Computed values

In4Al3As2Sb5 [R3m] (uniaxially strained by +2% along [0001]) was studied in MACE-MPA-0 (machine-learned potential), where its volume equals 31.7 Å³ per atom. ordered In0.2Al0.8As0.8P0.2 [R3m] was studied in PBEsol, where its volume equals 23.3 Å³ per atom. Within PBEsol, Ta5W3N8 [C2/m] is found to have a volume of 10.3 Å³ per atom. Within r2SCAN, K2AuBr2Cl2 [Cmmm] ((001)-plane biaxial strain: -1%) is found to have a volume of 31.2 Å³ per atom. AlB2 [P6/mmm] was studied in LDA, where its volume equals 8.3 Å³ per atom. Within LDA, Sn4N [Cmmm] is found to have a volume of 21.8 Å³ per atom. Within optB88-vdW, Sr2AgGa3 [Pmm2] (remark: doubtful: it relaxed to a cell whose proportions differ from the given one's by over 8%) is found to have a volume of 26.2 Å³ per atom. alpha-As2Te3 was studied in rVV10, where its volume equals 30.4 Å³ per atom. As measured, it has a volume of 28.25 Å³/atom (diffraction). Within r2SCAN, Pd2PtAl [P4/mmm] is found to have a volume of 14.5 Å³ per atom. Within LDA, Nb4Ni [Fmmm] is found to have a volume of 15.8 Å³ per atom. K2GeMoN4 [I-4] was studied in r²SCAN+rVV10, where its volume equals 16.3 Å³ per atom. Within TM, HfPtZn [P21/m] is found to have a volume of 16.7 Å³ per atom. TiIr3O8 [R-3] was studied in r2SCAN, where its volume equals 9.7 Å³ per atom. Within HSE06, MgInBi [F-43m] is found to have a volume of 29.3 Å³ per atom. Within LDA, TiWAl [P63/mmc] is found to have a volume of 14.9 Å³ per atom. Within PBEsol, Hf4C2AsSe [P-6m2] is found to have a volume of 15.4 Å³ per atom. Within rVV10, Sn2TeS6 [P-31m] is found to have a volume of 24.3 Å³ per atom. Ba4BiSbO8 [Cmmm] was studied in r²SCAN+D3(BJ), where its volume equals 17.5 Å³ per atom. Within rev-vdW-DF2, CB4Cl6O [R3m] (at 4.5 gigapascals) is found to have a volume of 17.2 Å³ per atom. Measurements on CB4Cl6O (R3m) at ambient pressure find a volume of 22.69 Å³/atom (292 K, diffraction). Within PBEsol, CoNiW2Sb4 [P-3m1] is found to have a volume of 18.2 Å³ per atom. NbCoNiAl [F-43m] (uniaxially strained by +1% along [111]) was studied in PBEsol, where its volume equals 12.9 Å³ per atom. Within HSE06, HfTi2Fe6Sn3 [Immm] is found to have a volume of 13.7 Å³ per atom. MgS2 [R-3m] was studied in LDA, where its volume equals 19.6 Å³ per atom. Within PET-MAD-S 1.6+D3(BJ) (machine-learned potential), Mg2PbZnSe4 [I-42m] is found to have a volume of 27.7 Å³ per atom.